First-principles data

| Formula | Symmetry | System | measured | Theory | Result |
|---|---|---|---|---|---|
| Li2Ag2NiSb2O8 | P2/m | - | - | a learned potential, on a structure that the potential relaxed and DFT didn't | equilibrium volume V0 from ML force field relaxation only (no DFT relaxation) 13.63 Å³/atom; formation energy from a machine-learning potential on its own relaxed structure without DFT relaxation -1.439 eV/atom; ML-potential decomposition energy (negative if stable, structure relaxed by the potential and not by DFT) 65 meV atom⁻¹ |
| BaAuPb | P63/mmc | - | - | r2SCAN | formation energy -0.69 eV/atom |
| Na2S | P-62m | - | Na2S (Fm-3m): formation enthalpy = -365 kJ/mol (298 K, thermochemical tables) | r2SCAN+rVV10 | formation energy -1.24 eV/atom |
| NaPrSe2 | R-3m | - | - | r2SCAN+rVV10 | calculated density 4.89 g/cm^3; signed distance to the hull of all other phases (positive above) -63 meV atom⁻¹ |
| RbAuHfTe3 | P-1 | - | - | r2SCAN+rVV10 | bulk modulus B0 28 GPa |
| K4Li3As7Te7O42 | P312 | - | - | r2SCAN+rVV10 | calculated band gap 3.45 eV |
| CsAgC2 | P4/mmm | - | - | GW (G0W0@r2SCAN) | calculated band gap 4.42 eV |
| MnPdH3 | C2/c | - | - | r2SCAN | calculated density 6.54 g/cm^3; signed distance to the hull of all other phases (positive above) 192 meV atom⁻¹; cohesive energy (E_coh) 2.89 eV/atom; DOS(EF) 0.13 per eV per atom |
| CuGaCl4 | I-4 | - | - | PBE | calculated density 2.63 g/cm^3; signed distance to the hull of all other phases (positive above) -31 meV atom⁻¹; cohesive energy (E_coh) 2.93 eV/atom |
| SiBr4 | P21/c | - | SiBr4 (phase not stated): density = 3.292 g/cm³ (202 K) | r2SCAN+D4 | calculated density 3.39 g/cm^3; signed distance to the hull of all other phases (positive above) -123 meV atom⁻¹ |
| Cs2CrSnCl6 | C2/c | - | - | r2SCAN+U+rVV10 | formation energy -1.70 eV/atom |
| RbI2Cl | P4/mmm | - | - | HSE06 | calculated direct band gap 2.05 eV |
| HfSnS3 | Pnma | - | - | r2SCAN+rVV10 | formation energy -1.30 eV/atom |
| Na2MnN | P4/nmm | - | - | r2SCAN | atomic volume 25.1 Å³/atom |
| MnGeO2 | C2/c | - | - | r2SCAN+U | atomic volume 13.2 Å³/atom |
| LiAsO3 | R3c | spin-restricted | - | HSE06 | formation energy -1.46 eV/atom |